Calculated properties

Measurements on Li2O (Fm-3m) find a band gap of 8.0 eV. Calculations on Li2O (space group Pnma) with HSE06 hybrid DFT yield a calculated band gap of 7.54 eV.
Calculations on tetragonal Sr4PbS5 (space group I4/mmm, no. 139) with r2SCAN meta-GGA yield a ΔE_f of -2.11 eV atom⁻¹.